FeAu2Ni (space group P4/mmm) (fixed FePt2Ni cell) was studied in PBEsol, where its electronic DOS in a window of about ±0.2 eV centered on the Fermi energy equals 1.375 states/eV per atom, its average Fermi velocity equals 1.952 10⁵ m/s, its spin polarization around the Fermi energy equals -78.14 % and its largest on-site spin moment equals 2.882 Bohr magnetons.

Within r2SCAN, TiSi (space group Cmmm) (P = 5 GPa) is found to have an electronic DOS in a window of about ±0.2 eV centered on the Fermi energy of 0.490 states/eV per atom.

Experiment gives unstrained Ni3Al (cubic Cu3Au type (L1_2), Pm-3m) an ordered moment of 0.075 μB (for Ni, magnetisation). L12 Ni3Al (uniaxially strained by +2.4% along [001]) was studied in PBE, where its electronic DOS in a window of about ±0.2 eV centered on the Fermi energy equals 0.883 states/eV per atom, its average Fermi velocity equals 2.404 10⁵ m/s, its spin polarization around the Fermi energy equals -41.91 % and its largest on-site spin moment equals 0.267 Bohr magnetons.

Within LDA, Se (space group Pm-3m) is found to have an electronic DOS in a window of about ±0.2 eV centered on the Fermi energy of 0.489 states/eV per atom and a total energy with respect to the P3121 structure of 67.11 meV per atom.

Within optB88-vdW, In2Al2N3Sb (space group P3m1) (-1% biaxial strain in the (0001) plane) is found to have an electronic DOS in a window of about ±0.2 eV centered on the Fermi energy of 0.134 states/eV per atom.

Hg2PBr (space group P3m1) (fixed Hg2AsBr cell) was studied in PBE, where its electronic DOS in a window of about ±0.2 eV centered on the Fermi energy equals 0.302 states/eV per atom and its average Fermi velocity equals 5.709 10⁵ m/s.

Experimentally, Fe0.5Ni0.5 (alloy, Fm-3m) has an ordered moment of 2.54 μB (single crystal, for Fe, 300 K, disordered, neutron scattering). Within PBEsol, L10 FeNi is found to have an electronic DOS in a window of about ±0.2 eV centered on the Fermi energy of 0.626 states/eV per atom, an average Fermi velocity of 4.536 10⁵ m/s, a spin polarization around the Fermi energy of -27.58 % and a largest on-site spin moment of 2.530 Bohr magnetons.

Within PBE, rock-salt YSb (space group Fm-3m) (P = 4 GPa) is found to have an electronic DOS in a window of about ±0.2 eV centered on the Fermi energy of 0.143 states/eV per atom.

PtNi3GeSi3 (space group Pm) was studied in PBE, where its electronic DOS in a window of about ±0.2 eV centered on the Fermi energy equals 0.294 states/eV per atom.

LuCu2Tl (space group Fm-3m) was studied in revPBE, where its electronic DOS in a window of about ±0.2 eV centered on the Fermi energy equals 0.304 states/eV per atom and its average Fermi velocity equals 7.958 10⁵ m/s.

Fe5Ni (space group Cmmm) (under biaxial strain of +1.5% in the (001) plane) was studied in PW91, where its electronic DOS in a window of about ±0.2 eV centered on the Fermi energy equals 0.847 states/eV per atom, its spin polarization around the Fermi energy equals -55.43 % and its largest on-site spin moment equals 2.682 Bohr magnetons.

Within WC, MnFePt3Ni3 (space group P4mm) is found to have an electronic DOS in a window of about ±0.2 eV centered on the Fermi energy of 0.720 states/eV per atom, a spin polarization around the Fermi energy of -34.46 % and a largest on-site spin moment of 3.451 Bohr magnetons.

Within PBE, WRu2 (space group P-3m1) is found to have an electronic DOS in a window of about ±0.2 eV centered on the Fermi energy of 0.964 states/eV per atom, an average Fermi velocity of 3.664 10⁵ m/s, a polycrystalline shear modulus in the Voigt-Reuss-Hill approximation of 82.13 GPa, a Hill-averaged Young's modulus of 225.0 GPa, an elastic stiffness c11 of 491.9 GPa and an elastic stiffness c12 of 255.5 GPa.

Cu6InSn (space group P4/mmm) was studied in RPBE, where its electronic DOS in a window of about ±0.2 eV centered on the Fermi energy equals 0.309 states/eV per atom.

NiAgCu2In2 (space group P-6m2) (P = 3 GPa) was studied in rSCAN, where its electronic DOS in a window of about ±0.2 eV centered on the Fermi energy equals 0.303 states/eV per atom.

CrNiSe2 (space group P-3m1) was studied in PBE, where its electronic DOS in a window of about ±0.2 eV centered on the Fermi energy equals 0.590 states/eV per atom, its average Fermi velocity equals 3.076 10⁵ m/s, its spin polarization around the Fermi energy equals 58.38 % and its largest on-site spin moment equals 2.815 Bohr magnetons.

NiCu (space group Pm-3m) was studied in PBEsol (remark: doubtful), where its electronic DOS in a window of about ±0.2 eV centered on the Fermi energy equals 1.198 states/eV per atom, its spin polarization around the Fermi energy equals -51.80 % and its total energy with respect to the P-6m2 structure equals 52.08 meV per atom.

YbAu2In (space group Fm-3m) was studied in PBEsol, where its electronic DOS in a window of about ±0.2 eV centered on the Fermi energy equals 0.381 states/eV per atom and its average Fermi velocity equals 9.878 10⁵ m/s.

Within WC, Pd2GeSi (space group Pmn21) is found to have an electronic DOS in a window of about ±0.2 eV centered on the Fermi energy of 0.257 states/eV per atom.

Within PBE, AgCuAl3 (space group R3m) is found to have an electronic DOS in a window of about ±0.2 eV centered on the Fermi energy of 0.303 states/eV per atom, a direction-averaged Drude plasma frequency of 7.349 eV, an unscreened plasma energy in the basal plane of 7.238 eV, a free-carrier plasma energy in the c direction of 7.565 eV, an orientationally averaged ρλ figure of merit of 10.67 10⁻¹⁶ Ω m² and a resistivity–mean free path product in the basal plane of 11.04 10⁻¹⁶ Ω m².

CuInO2 (space group R3m) (uniaxially strained by +1.5% along [11-20]) was studied in PBE, where its electronic DOS in a window of about ±0.2 eV centered on the Fermi energy equals 0.234 states/eV per atom, its average Fermi velocity equals 1.499 10⁵ m/s, its strain energy Es equals -1.807 meV per atom and its applied uniaxial stress (σ > 0 for tension) equals -1.281 GPa.

Within PBEsol, K2ZnHgBr6 (space group P4/mmm) (P = 4.5 GPa) is found to have an electronic DOS in a window of about ±0.2 eV centered on the Fermi energy of 0.056 states/eV per atom.

Hf2Zr2CN3 (space group R3m) (under uniaxial strain of +3% in the [0001] direction, other dimensions fixed) was studied in PBEsol, where its electronic DOS in a window of about ±0.2 eV centered on the Fermi energy equals 0.280 states/eV per atom, its strain energy Es equals 14.34 meV per atom and its applied uniaxial stress (σ > 0 for tension) equals 13.02 GPa.

CuPt-type PtAg was studied in PBEsol, where its electronic DOS in a window of about ±0.2 eV centered on the Fermi energy equals 0.394 states/eV per atom and its average Fermi velocity equals 8.419 10⁵ m/s.

CoRuSn4 (space group P4/mmm) was studied in PBE, where its electronic DOS in a window of about ±0.2 eV centered on the Fermi energy equals 0.722 states/eV per atom.

PtNi3 (space group P2/m) was studied in PBEsol, where its electronic DOS in a window of about ±0.2 eV centered on the Fermi energy equals 1.436 states/eV per atom, its average Fermi velocity equals 2.647 10⁵ m/s, its spin polarization around the Fermi energy equals -56.55 % and its largest on-site spin moment equals 0.726 Bohr magnetons.

Within PBEsol, TaNbO4 (space group Cmmm) (P = 4 GPa) is found to have an electronic DOS in a window of about ±0.2 eV centered on the Fermi energy of 0.469 states/eV per atom.

Experiment gives unstrained Fe3Pt (Pm-3m) an ordered moment of 2.7 μB (for Fe). L12-ordered Fe3Pt (uniaxially strained by +2% along [001]) was studied in PBEsol, where its electronic DOS in a window of about ±0.2 eV centered on the Fermi energy equals 1.139 states/eV per atom, its spin polarization around the Fermi energy equals -40.89 %, its largest on-site spin moment equals 2.563 Bohr magnetons, its strain energy Es equals 1.201 meV per atom and its applied uniaxial stress (σ > 0 for tension) equals 1.416 GPa.

InNbS4 (space group P-6m2) was studied in r2SCAN+rVV10, where its electronic DOS in a window of about ±0.2 eV centered on the Fermi energy equals 0.921 states/eV per atom.

FeCoPtNi (space group Pmmm) ([001], [010] shear strain component = +5.4%) was studied in PBEsol, where its electronic DOS in a window of about ±0.2 eV centered on the Fermi energy equals 0.737 states/eV per atom, its spin polarization around the Fermi energy equals -41.36 %, its largest on-site spin moment equals 2.841 Bohr magnetons, its strain energy Es equals 17.03 meV per atom and its tangential stress equals 8.303 GPa.

B20 PtAl (space group P213) was studied in PBEsol (remark: doubtful), where its electronic DOS in a window of about ±0.2 eV centered on the Fermi energy equals 0.174 states/eV per atom.

Within r2SCAN, simple cubic Sb (P = 2 GPa) is found to have an electronic DOS in a window of about ±0.2 eV centered on the Fermi energy of 0.441 states/eV per atom and an average Fermi velocity of 16.81 10⁵ m/s.